[r2SCAN] Mg5ZnO6 (space group P-4m2) (remark: doubtful: it includes the strain energy of another functional's geometry): energy of mixing from MgO and ZnO in the Pm-3n structure = -3.037 meV/atom
[PBE+D3] BaSrF2Cl2 (space group No. 74), S-on-Cl substitution (SCl) (9-fold site), 1 in 8: net spin moment of the cell = 1 μB, largest spin moment on one atom = 0.926 μB
[PBEsol] SnPtTe4 (space group No. 10): lattice constant a = 5.395 Å, lattice constant b = 4.130 Å, lattice constant c = 7.255 Å
[revPBE] vanadium disilicide (VSi2), (0001) film, about 8 Å thick, with Ta for the outermost V: calculated band gap = 0.00 eV
[PBEsol+D3] Na2ZnS2 (space group No. 72), neutral Zn vacancy defect (VZn), 30-atom cell, from the pure elements (remark: doubtful: it includes the strain energy of another functional's geometry): defect formation energy = 3.82 eV
[HSE06@PBE] Mg2ZnS3 (11-20) (space group No. 164), 3.6 Å film: calculated smallest direct gap = 3.001 eV
[PBEsol] NiAs-type chromium monotelluride (11-20), 6.1 Å film: density of states within about 0.4 eV of the Fermi level = 0.606 states/eV per atom, spin polarisation near the Fermi level = 31.15 %, largest spin moment on one atom = 3.345 μB
[PBE] AgMnPO4 (space group P-1): largest spin moment on one atom = 4.499 μB
[revTPSS] Pt4Se5Te3 (space group No. 156), neutral Te antisite on the Pt site (TePt) (site 1 of 4), 36-atom cell (remark: doubtful: the average over energy may be far from the value at the Fermi level itself, and can even change the other way): density of states within about 0.4 eV of the Fermi level = 0.333 states/eV per atom
[PBEsol] GaAlPSb (11-20) (space group No. 160), 4.1 Å film: electron affinity = 3.79 eV
[PBE] SnSi2 (space group No. 12), neutral Sn antisite on the Si site (SnSi) (next to 3 Si and 1 Sn), 36-atom cell, Sn-rich: defect formation energy = 0.33 eV
[r2SCAN] InGaAl2N4 (space group Cm), C substituting for N (site 1 of 8), 1 in 16: lattice constant a = 11.90 Å, lattice constant b = 3.244 Å, lattice constant c = 11.30 Å, mean distance from the doped site to its 4 nearest neighbours = 2.014 Å, change in volume per atom = 0.968 %
[PBEsol] Fe3Sn (space group No. 194): net moment = 1.64 μB per atom [expt.: net moment 1.7 μB/atom (at 2 K, by SQUID magnetometry, on a single crystal)]
[PBE] HfZrN2 (0 0 1) (space group No. 141), 6.8 Å film: surface energy = 1.41 J/m²
[r2SCAN] WMoSe3Te (space group No. 12), sheet, 1 layer (remark: doubtful): electron affinity = 4.01 eV
[PBEsol] NaAgPtH4 (space group No. 119) (remark: doubtful: the cell and its end members may not have kept one structure): energy of mixing from Na2PtH4 and Ag2PtH4 in the I4/mmm structure = 17.97 meV/atom
[PET-MAD-S 1.6 (machine-learned potential)] MoPt2-type VNi2 (0 0 1), 11.3 Å film: surface energy = 2.83 J/m²
[PBEsol] Ba3Sc2S6 (space group Fmmm), Sr substituting for Ba (13-fold site), 1 in 9: lattice constant a = 6.907 Å, lattice constant b = 6.915 Å, lattice constant c = 24.54 Å, mean distance from the doped site to its 13 nearest neighbours = 3.500 Å, change in volume per atom = -0.661 %
[HSE06@PBE] Be2Mg3O5 (space group No. 44): calculated band gap = 5.82 eV
[PBEsol] InGaAl4N6 (space group No. 8): mean electron mass = 0.26 electron masses
[LDA] C54-titanium disilicide: density of states within about 0.4 eV of the Fermi level = 0.362 states/eV per atom
[PBEsol] Ta2NbRu9 (space group No. 65), Pt-on-Ru substitution (PtRu) (site 2 of 4), 11.1% Pt: density of states within about 0.4 eV of the Fermi level = 0.956 states/eV per atom
[PBEsol] Heusler LiPd2Ge (space group No. 225), Au-on-Pd substitution (AuPd), 1 in 16: density of states within about 0.4 eV of the Fermi level = 0.442 states/eV per atom
[PBEsol] tungsten mononitride (WN) (space group No. 186), neutral W vacancy defect (VW), 36-atom cell: density of states within about 0.4 eV of the Fermi level = 0.582 states/eV per atom